First-principles data

## AgAuS4 [P2/c]
r²SCAN results
remark: without LO-TO splitting
highest zone-center phonon: 478 cm⁻¹

## Co2MgBaF8 [P-1]
r2SCAN+U results
remark: without LO-TO splitting
highest zone-center phonon: 501 cm⁻¹

## Ni3Cr2O8 [C2221]
PBEsol+U results
remark: without LO-TO splitting
highest zone-center phonon: 843 cm⁻¹

## CsMnO4 [Pnma]
r²SCAN results
remark: without LO-TO splitting
highest zone-center phonon: 1018 cm⁻¹

## Cs2LiFeC6N6 [Fm-3m]
r²SCAN results
remark: has imaginary modes; without LO-TO splitting
highest zone-center phonon: 2195 cm⁻¹

## Pr4K2O2Cl9 [P21/m]
r2SCAN+rVV10 results
remark: has imaginary modes; without LO-TO splitting
highest zone-center phonon: 529 cm⁻¹

## Ca2Ga2Se2S3 [P-3m1]
r2SCAN+rVV10 results
remark: without LO-TO splitting
highest zone-center phonon: 467 cm⁻¹

## HfCoCa2O6 [P21/c]
r2SCAN+U results
remark: without LO-TO splitting
highest zone-center phonon: 775 cm⁻¹

## Ag2SO4 [I-42m]
r²SCAN results
remark: without LO-TO splitting
highest zone-center phonon: 1054 cm⁻¹

## In5AgS8 [P-42m]
r2SCAN+rVV10 results
remark: without LO-TO splitting
highest zone-center phonon: 357 cm⁻¹

## NiAg7F12 [R-3]
r2SCAN+U results
remark: without LO-TO splitting
highest zone-center phonon: 403 cm⁻¹

## C6H8KN5O2 [C2/c]
r2SCAN+rVV10 results
remark: without LO-TO splitting
highest zone-center phonon: 3381 cm⁻¹

## Mn2Ca4O7 [Cmce]
r2SCAN+U results
remark: without LO-TO splitting
highest zone-center phonon: 760 cm⁻¹

## Ga2AuAgO4 [P-6m2]
r²SCAN results
remark: without LO-TO splitting
highest zone-center phonon: 704 cm⁻¹

## inverse spinel Al2NiO4 [Imma]
r2SCAN+U results
remark: has imaginary modes; without LO-TO splitting
highest zone-center phonon: 781 cm⁻¹
expt.: Al2NiO4 (alloy, Fd-3m): highest zone-centre phonon 748 cm⁻¹ (nanostructure, Raman)

## cubic perovskite SrSiO3
r²SCAN results
remark: without LO-TO splitting
highest zone-center phonon: 634 cm⁻¹